{"formula": "Mn2CuAl5", "sg": "#38", "xc": "PBEsol", "lattice constant a [Å]": 5.404, "lattice constant b [Å]": 5.403, "lattice constant c [Å]": 14.81, "density [g/cm³]": 4.735, "mean distance to the nearest neighbour [Å]": 2.594}
{"formula": "scheelite-type YVO4", "sg": "I41/a", "case": "-3% uniaxial strain along [001]", "xc": "HSE06", "lattice constant a [Å]": 5.061, "lattice constant c [Å]": 10.87, "density [g/cm³]": 4.864, "mean distance to the nearest neighbour [Å]": 1.816, "shortest distance from Y to its first shell of neighbours [Å]": 2.336, "longest distance from Y to its first shell of neighbours [Å]": 2.371, "experiment": "unstrained YVO4 (I41/a): a = 5.032, c = 11.233 Å (powder, synchrotron X-ray diffraction); unstrained YVO4 (I41/amd): density 4.22 g/cm³ (298 K)"}